First-principles data

r²SCAN run on CdInAsS (R3m), (11-20) surface, 12.7 Å film finished: calculated smallest direct gap = 1.343 eV
HSE06 run on SrMg3SnN4 (Cm) finished: calculated widest gap near the Fermi level = 2.043 eV, calculated gap between filled and empty levels = 2.043 eV
PBEsol+D3(BJ) run on CaSnSeS (I-4m2, #119) finished: shear modulus (Hill average) = 32.41 GPa, Young's modulus (Hill average) = 83.00 GPa, highest zone-centre vibration of the computed cell = 250.2 cm⁻¹, energy of mixing from CaSnS2 and CaSnSe2 in the P4/mmm structure = 9.702 meV/atom, Poisson's ratio (Hill average) = 0.280, longitudinal speed of sound in a polycrystal = 4.769 km/s
PBEsol run on TaRuGe (P-6m2, #187) finished: elastic constant C13 = 107.7 GPa, elastic constant C33 = 425.3 GPa, elastic constant C44 = 69.47 GPa, Poisson's ratio (Hill average) = 0.326, longitudinal speed of sound in a polycrystal = 5.304 km/s, transverse speed of sound in a polycrystal = 2.695 km/s
HSE06 run on ordered Ga0.375Al0.625P0.5As0.5 (R3m, #160), neutral antisite aluminum on the gallium sublattice (next to 1 As and 3 P), 48-atom cell finished: calculated widest gap near the Fermi level = 1.732 eV, calculated gap between filled and empty levels = 1.732 eV
HSE06 run on VMo (Pmmn, #59) (remark: doubtful: it includes the strain energy of another functional's geometry) finished: formation energy = -0.11 eV/atom
PBEsol run on Hf3Zr3ZnBi2 (P31m, #157), neutral antisite hafnium on the bismuth sublattice, 27-atom cell finished: density of states within about 0.4 eV of the Fermi level = 0.744 states/eV per atom
HSE06 run on MgHg5SeTe5 (P1, #1), antimony-for-tellurium substitution (site 2 of 5), 1 in 15 (remark: doubtful: it includes the strain energy of another functional's geometry) finished: substitution energy = 1.29 eV
B1WC run on HfTeSCl2 (Cm) finished: calculated band gap = 1.30 eV
HSE06 run on CaIrFeGe2 (I-4m2, #119) finished: density of states within about 0.4 eV of the Fermi level = 0.308 states/eV per atom, spin polarisation near the Fermi level = 21.52 %, largest spin moment on one atom = 3.247 μB
mBEEF run on NbVO5 (Pnma, #62), hydrogen-for-oxygen substitution (site 3 of 4), 1 in 20 (remark: doubtful: the moment doesn't fit the electron count, so bands are partly filled on this k-mesh) finished: net spin moment of the cell = 0.833 μB, largest spin moment on one atom = 0.183 μB
PBEsol run on Si2CSn (Fmm2, #42), (100)-oriented surface, 16.5 Å film finished: ionization potential = 4.75 eV
HSE06 run on AuAg2In (I4/mmm), neutral Au vacancy, 36-atom cell finished: density of states within about 0.4 eV of the Fermi level = 0.261 states/eV per atom
mBEEF run on MgZrPd2 (P4/mmm), (110) surface, 4.5 Å film (remark: doubtful) finished: work function = 3.77 eV
PET-OMat-S (machine-learned potential) run on Pt5Al (Cmmm, #65), nickel-for-platinum substitution (site 1 of 3), 1 in 30 finished: substitution energy = -0.14 eV
vdW-DF2 run on HfNiAl5 (P4/mmm), neutral Ni interstitial, 28-atom cell finished: density of states within about 0.4 eV of the Fermi level = 0.376 states/eV per atom
optB88-vdW run on La2PdCuGe2 (P-6m2, #187), (11-20)-oriented surface, 4.3 Å film finished: work function = 3.64 eV
PBEsol run on BaPtSn3 (I4mm, #107), gallium-for-tin substitution (8-fold site), 1 in 15 finished: substitution energy = 0.16 eV
PBEsol run on Sr2SnSe4 (Ama2, #40), phosphorus-for-selenium substitution (4-fold site), 1 in 16 finished: net spin moment of the cell = 1 μB, largest spin moment on one atom = 0.251 μB
HSE06 run on Mg3Y3Au2Cu (P31m, #157), neutral antisite copper on the magnesium sublattice, 27-atom cell finished: density of states within about 0.4 eV of the Fermi level = 0.647 states/eV per atom
r²SCAN run on thorium monoantimonide (ThSb) (Pm-3m, #221), (110)-oriented surface, 16.2 Å film finished: mean distance to the nearest neighbour = 3.294 Å, distance between the film's outermost nuclei = 13.86 Å, shortest distance between two atoms = 3.197 Å
HISS+SOC run on La3AuS6 (P-1, #2), (110)-oriented surface, 14.2 Å film (remark: doubtful: it includes the strain energy of another functional's geometry) finished: surface energy = 0.58 J/m2
r²SCAN run on RbK2Ag3Sb2 (R-3m, #166), gold-for-silver substitution, 1 in 12 finished: lattice constant a = 6.211 Å, lattice constant c = 22.86 Å, mean distance from the doped site to its 2 nearest neighbours = 2.681 Å, change in volume per atom = -0.262 %
HSEsol run on HfWSi (Pnma) finished: density of states within about 0.4 eV of the Fermi level = 0.302 states/eV per atom
MACE-MPA-0 (machine-learned potential) run on SrNiSi3 (I4mm), (100) surface, 6.2 Å film finished: surface energy = 0.93 J/m2
HSE06 run on La2Rh3CuGa4 (P-4m2, #115), indium-for-gallium substitution (site 2 of 3), 1 in 16 finished: density of states within about 0.4 eV of the Fermi level = 0.553 states/eV per atom
evGW0@r2SCAN run on ordered Cs2As0.5P2.5 (Cm, #8) finished: calculated band gap = 2.07 eV
LDA run on Sc2Ni4GaGe3 (P-4m2), In substituting for Ge (4-fold site), 1 in 12 (remark: doubtful: it includes the strain energy of another functional's geometry) finished: substitution energy = 1.09 eV
PET-OMat-S (machine-learned potential) run on HfPd2Cu (P4/mmm), (110) surface, 9.4 Å film finished: surface energy = 1.36 J/m2
HSE06 run on V3Mo8 (C2/m, #12), chromium-for-vanadium substitution (site 2 of 2), 1 in 9 (remark: doubtful: it includes the strain energy of another functional's geometry) finished: substitution energy = 1.65 eV
PBEsol run on SrGd2O4 (Fd-3m, #227) finished: largest spin moment on one atom = 6.853 μB [measured: SrGd2O4 (Pnma): ordered moment 6.8 μB (for Gd, 1.6 K, powder neutron diffraction)]
r2SCAN+D3(BJ) run on La3TaO7 (P-1, #2), nitrogen-for-oxygen substitution (site 6 of 7), 1 in 28 finished: net spin moment of the cell = 1 μB, largest spin moment on one atom = 0.706 μB